Task: estimate the rev-vdW-DF2 result for a (110) slab of monoclinic O8Pd3Zn2 (C2/m) (10.0 Å film) (remark: doubtful: it includes the strain energy of another functional's geometry).
Answer: specific surface energy 1.4 J/m²

Task: estimate the DFT-r2SCAN result for monoclinic ordered AgTe0.5S1.5 (Cc).
Answer: V/N 24 Å³ per atom
In experiments on AgTe0.5S1.5 (Cc), the volume is 22.90 Å³/atom (diffraction).